Computed values

When tetragonal Pd₂Ge in I4/mmm is calculated with DFT-PBEsol, the mean density of states in a window of roughly ±0.2 eV centred on EF is 0.305 states/eV per atom, the average band velocity magnitude at EF is 8.932 10⁵ m/s, the polarization-averaged intraband plasma energy is 6.656 eV, the free-carrier plasma energy in the ab plane is 5.576 eV, the unscreened plasma frequency along c is 8.410 eV and the ⟨ρλ⟩ (orientational average) is 11.10 10⁻¹⁶ Ω m².
We ran r2SCAN+D3(BJ)-ATM on trigonal HfZrInN in P3̄m1 and found that its mean density of states in a window of roughly ±0.2 eV centred on EF is 0.363 states/eV per atom.
When monoclinic Co₂Fe₃ in C2/m ((001) biaxial strain, ε = -2.4%) is calculated with optB88-vdW, the mean density of states in a window of roughly ±0.2 eV centred on EF is 0.864 states/eV per atom, the degree of spin polarisation around EF is -54.87 % and the largest local spin magnetic moment μ_spin is 2.517 μB.
We ran DFT-r2SCAN on tetragonal CaYPt₂ in P4/mmm (+1.5% [001] uniaxial strain, lateral dimensions fixed) and found that its mean density of states in a window of roughly ±0.2 eV centred on EF is 0.428 states/eV per atom, its strain energy per atom is 1.899 meV atom⁻¹ and its uniaxial stress (tension positive) is 1.865 GPa.
We ran TM on Fr2WOCl5 in I4mm and found that its mean density of states in a window of roughly ±0.2 eV centred on EF is 0.481 states/eV per atom.
When δ′-dititanium nitride ((100) biaxial strain, ε = -3%) is calculated with SOGGA11, the mean density of states in a window of roughly ±0.2 eV centred on EF is 0.473 states/eV per atom, the strain energy per atom is 28.07 meV atom⁻¹ and the mean in-plane normal stress in the tension-positive convention is -11.58 GPa.
When tetragonal CaAu₂Si₂ in I4/mmm (using the CaAu₂Ge₂ cell parameters) is calculated with DFT-HSE06, the mean density of states in a window of roughly ±0.2 eV centred on EF is 0.259 states/eV per atom.
When NiSiP2 in P-4m2 is calculated with revTPSS, the mean density of states in a window of roughly ±0.2 eV centred on EF is 0.381 states/eV per atom and the average band velocity magnitude at EF is 5.184 10⁵ m/s.
When hexagonal TiTaAlC in P6₃mc is calculated with BEEF-vdW, the mean density of states in a window of roughly ±0.2 eV centred on EF is 0.352 states/eV per atom.
When orthorhombic SrSbAs in Cmcm is calculated with DFT-r2SCAN (remark: doubtful), the mean density of states in a window of roughly ±0.2 eV centred on EF is 0.265 states/eV per atom.
When orthorhombic nickel disulfide in Pnnm is calculated with DFT-r2SCAN, the mean density of states in a window of roughly ±0.2 eV centred on EF is 0.751 states/eV per atom.
When LaIn2HgSi in I4mm is calculated with DFT (LDA), the mean density of states in a window of roughly ±0.2 eV centred on EF is 0.481 states/eV per atom.
When A15 Ta₃Au in Pm3̄n ((001) biaxial strain, ε = +1%) is calculated with TM, the mean density of states in a window of roughly ±0.2 eV centred on EF is 1.474 states/eV per atom, the strain energy per atom is 4.754 meV atom⁻¹ and the mean in-plane normal stress in the tension-positive convention is 4.502 GPa.
When rhombohedral CuGeBiTe in R3m is calculated with WC, the mean density of states in a window of roughly ±0.2 eV centred on EF is 0.194 states/eV per atom and the average band velocity magnitude at EF is 5.401 10⁵ m/s.
When face-centered cubic gold (+3% equibiaxial strain in (111), other strain components zero) is calculated with N12, the mean density of states in a window of roughly ±0.2 eV centred on EF is 0.289 states/eV per atom, the average band velocity magnitude at EF is 13.54 10⁵ m/s, the polarization-averaged intraband plasma energy is 8.752 eV, the free-carrier plasma energy in the ab plane is 8.726 eV, the unscreened plasma frequency along c is 8.806 eV and the ⟨ρλ⟩ (orientational average) is 8.792 10⁻¹⁶ Ω m². In experiments on unstrained Au (Fm-3m), the plasma energy is 9.03 eV (Drude fit by eye to infrared optical constants), the plasma energy is 9.01 eV (unscreened Drude value) and the plasma energy is 9.06 eV (Drude fit to measured dielectric function).
We ran MS-PBEl on trigonal CoNiCuAl₃ in P3m1 ((112̄0) biaxial strain, ε = +1.6%) and found that its mean density of states in a window of roughly ±0.2 eV centred on EF is 0.408 states/eV per atom.
We ran DFT-PBEsol on hexagonal VCoSi in P6̄2m and found that its mean density of states in a window of roughly ±0.2 eV centred on EF is 1.094 states/eV per atom, its degree of spin polarisation around EF is -3.85 %, its Hill shear modulus is 110.9 GPa, its Hill-averaged Young's modulus is 286.1 GPa, its second-order elastic constant C11 is 380.8 GPa and its second-order elastic constant C12 is 137.7 GPa.
We ran r2SCAN-L on tetragonal Co₂HfGa in P4/mmm and found that its mean density of states in a window of roughly ±0.2 eV centred on EF is 0.685 states/eV per atom and its average band velocity magnitude at EF is 2.929 10⁵ m/s.
We ran AM05 on monoclinic Ca₃CoC₄ in C2/m and found that its mean density of states in a window of roughly ±0.2 eV centred on EF is 0.306 states/eV per atom.
We ran N12 on hexagonal LuAuGe in P6₃mc (+1% axial strain in the [11̄00] direction) and found that its mean density of states in a window of roughly ±0.2 eV centred on EF is 0.182 states/eV per atom.
When famatinite Cu3SbS4 in I-42m (+2% uniaxial strain along [100], other dimensions held) is calculated with DFT-PBEsol, the mean density of states in a window of roughly ±0.2 eV centred on EF is 0.292 states/eV per atom, the strain energy per atom is 2.497 meV atom⁻¹ and the uniaxial stress (tension positive) is 2.034 GPa.
We ran WC on orthorhombic HfZr₄ in Immm ((010) biaxial strain, ε = -2%) and found that its mean density of states in a window of roughly ±0.2 eV centred on EF is 0.957 states/eV per atom.
When MgPt6Sn in P4/mmm (on the lattice of MgPt6Al) is calculated with DFT (LDA), the mean density of states in a window of roughly ±0.2 eV centred on EF is 0.618 states/eV per atom.
When orthorhombic TaRuNiCu in Pmmm ((001) biaxial strain, ε = -2.4%) is calculated with DFT-r2SCAN, the mean density of states in a window of roughly ±0.2 eV centred on EF is 0.166 states/eV per atom, the average band velocity magnitude at EF is 4.457 10⁵ m/s, the strain energy per atom is 22.00 meV atom⁻¹ and the mean in-plane normal stress in the tension-positive convention is -11.64 GPa.
When rhombohedral LaPdCuZn in R3m is calculated with DFT (LDA), the mean density of states in a window of roughly ±0.2 eV centred on EF is 0.621 states/eV per atom and the average band velocity magnitude at EF is 4.847 10⁵ m/s.
When Au3Ag4 in Immm (+2.4% uniaxial strain along [010]) is calculated with SOGGA, the mean density of states in a window of roughly ±0.2 eV centred on EF is 0.241 states/eV per atom, the strain energy per atom is 2.084 meV atom⁻¹ and the uniaxial stress (tension positive) is 1.705 GPa.
When tetragonal CoNi₅ in P4/mmm (-1.6% axial strain in the [110] direction) is calculated with r2SCAN+rVV10, the mean density of states in a window of roughly ±0.2 eV centred on EF is 1.060 states/eV per atom, the degree of spin polarisation around EF is -75.73 % and the largest local spin magnetic moment μ_spin is 1.986 μB.
When cubic Mg₃Ga in Pm3̄m is calculated with SCAN, the mean density of states in a window of roughly ±0.2 eV centred on EF is 0.366 states/eV per atom and the average band velocity magnitude at EF is 10.88 10⁵ m/s.
When orthorhombic MgTaIr₂ in Pmmm is calculated with DFT-r2SCAN, the mean density of states in a window of roughly ±0.2 eV centred on EF is 0.437 states/eV per atom, the average band velocity magnitude at EF is 5.571 10⁵ m/s, the Hill shear modulus is 100.3 GPa, the Hill-averaged Young's modulus is 258.3 GPa, the Hill-averaged Poisson ratio is 0.288 and the speed of sound (longitudinal, polycrystalline) is 4.617 km/s.
We ran r2SCAN+rVV10 on monoclinic MoPt₂Se₄Te₂ in C2/m and found that its mean density of states in a window of roughly ±0.2 eV centred on EF is 0.275 states/eV per atom, its degree of spin polarisation around EF is 38.67 %, its Hill shear modulus is 20.23 GPa, its Hill-averaged Young's modulus is 52.98 GPa, its largest local spin magnetic moment μ_spin is 2.017 μB and its Hill-averaged Poisson ratio is 0.309.
When orthorhombic Ta₆MoRh in Cmmm is calculated with r2SCAN-L, the mean density of states in a window of roughly ±0.2 eV centred on EF is 0.735 states/eV per atom.
We ran HISS+SOC on cubic WIrGe in F4̄3m and found that its mean density of states in a window of roughly ±0.2 eV centred on EF is 0.516 states/eV per atom and its average band velocity magnitude at EF is 3.868 10⁵ m/s.